{"formula": "MoCl3", "sg": "No. 189", "xc": "r2SCAN+rVV10", "magnetic moment [Bohr magnetons per atom]": 0.00}
{"formula": "Fe4Cl13", "sg": "No. 2", "xc": "r2SCAN+rVV10", "theoretical density [g cm⁻³]": 2.72, "formation energy ΔE_cp relative to the most competing phases [meV/atom]": 71, "cohesive energy per atom [eV/atom]": 3.19}
{"formula": "ZnVP2O7", "sg": "No. 14", "xc": "r2SCAN+U", "heat of formation [eV/atom]": -2.38}
{"formula": "Sr4Cr3O7", "sg": "No. 71", "xc": "r2SCAN meta-GGA", "largest atomic magnetic moment [μ_B]": 2.72, "saturation magnetisation μ_0M_s [T]": 0.00, "energy gain of the FM state over the most stable alternative spin configuration [meV per magnetic atom]": -306}
{"formula": "CoMnFeTaO6", "sg": "P1", "xc": "r2SCAN meta-GGA", "largest atomic magnetic moment [μ_B]": 4.03, "saturation magnetisation μ_0M_s [T]": 0.21, "energy gain of the FM state over the most stable alternative spin configuration [meV per magnetic atom]": -87.5}
{"formula": "V2Pb15S3", "sg": "P-3m1", "xc": "GGA-PBEsol", "heat of formation [eV/atom]": -0.21}
{"formula": "Zr4CoP", "sg": "I422", "xc": "r2SCAN meta-GGA", "largest atomic magnetic moment [μ_B]": 1.31, "saturation magnetisation μ_0M_s [T]": 0.00, "unsigned degree of spin polarisation at E_F [%]": 0.0, "energy gain of the FM state over the most stable alternative spin configuration [meV per magnetic atom]": -109.5}
{"formula": "Ir2TiGa", "sg": "No. 225", "xc": "GGA-PBE", "magnetic moment [Bohr magnetons per atom]": 0.00}
{"formula": "HgCdAsBr", "sg": "No. 51", "xc": "HSE06 hybrid DFT", "theoretical electronic band gap [eV]": 2.01}
{"formula": "Mg4NiS5", "sg": "No. 164", "xc": "r2SCAN meta-GGA", "average volume per atom [Å³ per atom]": 16.9}
{"formula": "Li2BaO2", "sg": "No. 164", "xc": "r2SCAN+rVV10", "heat of formation [eV/atom]": -2.20}
{"formula": "C15 LuCo2", "xc": "r2SCAN meta-GGA", "average volume per atom [Å³ per atom]": 14.6, "lab value": "volume = 15.06 Å³/atom (diffraction)"}
{"formula": "Na2SbAsSe4", "sg": "No. 1", "xc": "r2SCAN meta-GGA", "heat of formation [eV/atom]": -0.70}
{"formula": "RbVBr3", "sg": "No. 194", "xc": "r2SCAN+U", "average volume per atom [Å³ per atom]": 30.9, "lab value": "volume = 29.85 Å³/atom (diffraction)"}
{"formula": "S2N2", "sg": "P21/c", "xc": "r2SCAN meta-GGA", "magnetic moment [Bohr magnetons per atom]": 0.00}
{"formula": "RbBi2IF6", "sg": "Cmmm", "xc": "r2SCAN+rVV10", "theoretical density [g cm⁻³]": 6.25, "formation energy ΔE_cp relative to the most competing phases [meV/atom]": 13, "cohesive energy per atom [eV/atom]": 3.74}
{"formula": "thortveitite-type Er2Si2O7", "xc": "GGA-PBE", "modulus of rigidity (G) [GPa]": 64, "elastic modulus [GPa]": 166, "lab value": "Young's modulus = 182 GPa (beta (type C), ceramic, 300 K, nanoindentation)"}
{"formula": "Hf4CoZn3", "sg": "No. 229", "xc": "r2SCAN meta-GGA", "heat of formation [eV/atom]": -0.25}
{"formula": "K2AuP", "sg": "No. 63", "xc": "HSE06 hybrid DFT", "theoretical electronic band gap [eV]": 1.49}
{"formula": "double perovskite Ca2MnReO6", "sg": "P21/c", "xc": "r2SCAN meta-GGA", "theoretical minimum direct energy gap [eV]": 0.34}
{"formula": "NaZnSb", "sg": "P63/mmc", "xc": "an optimally tuned hybrid (PBE-based, with a spin-orbit correction)", "theoretical direct–fundamental bandgap difference (optimally tuned hybrid functional) [eV]": 0.00}
{"formula": "ilmenite-type NaBiO3", "xc": "r2SCAN+rVV10", "ΔE for O2 release [eV per molecule]": 0.40, "first-step weight loss due to O2 release [%]": 2.9}
{"formula": "NpRh2Si2", "sg": "Fmmm", "xc": "GGA-PBE", "largest atomic magnetic moment [μ_B]": 3.48, "saturation magnetisation μ_0M_s [T]": 0.00, "unsigned degree of spin polarisation at E_F [%]": 0.0, "energy gain of the FM state over the most stable alternative spin configuration [meV per magnetic atom]": -94}
{"formula": "RbBe2PS", "sg": "No. 107", "case": "gap: G0W0, wavelength: 589, thickness: 500", "xc": "r2SCAN with independent particles and G0W0's gap, where absorption reaches 1 per μm", "remark": "by direct transitions alone, 0.82 eV above the indirect gap", "absorption onset (α = 1 μm⁻¹) [eV]": 4.22}